Calculated properties

We ran DFT-PBE on monoclinic Ge5Si9 [C2, monoclinic] ((001) biaxial strain, ε = +0.8%) and found that its average volume per atom is 22 Å³ per atom.
We ran PET-OMAD-S (machine-learned potential) on cubic Au [Fm-3m, cubic] and found that its average volume per atom is 17 Å³ per atom. In the lab, Au (Fm-3m) shows a volume of 16.88 Å³/atom (293 K, diffraction).
We ran DFT-PBE on orthorhombic Ag3Ga3Sn2 [Pmm2, orthorhombic] (under 2 GPa) and found that its average volume per atom is 20 Å³ per atom.
We ran DFT-PBE on rhombohedral Bi3GaO6 [R3, rhombohedral] (remark: doubtful) and found that its directional harmonic mean hole mass ⟨1/m_h*⟩⁻¹ is 1.119 m_e.
When Zn2FeGaO5 [P63/mmc] is calculated with PBE+U, the average volume per atom is 12 Å³ per atom.
We ran PET-OMat-S (machine-learned potential) on monoclinic Zr2Pd5Zn5 [Cm, monoclinic] ((001) biaxial strain, ε = +0.8%) and found that its energy relative to the unstrained structure is 1.197 meV atom⁻¹ and its half-trace of the in-plane stress tensor (compression negative) is 1.431 GPa.
When rhombohedral Mg2SbCl [R3m, rhombohedral] is calculated with DFT-PBEsol (remark: without LO-TO splitting), the highest optical phonon frequency at Γ is 278 cm^-1.
We ran PET-OMAD-S (machine-learned potential) on cubic Sr2HfPbO6 [Fm-3m, cubic] (under 5 GPa) and found that its bulk modulus B is 167 GPa.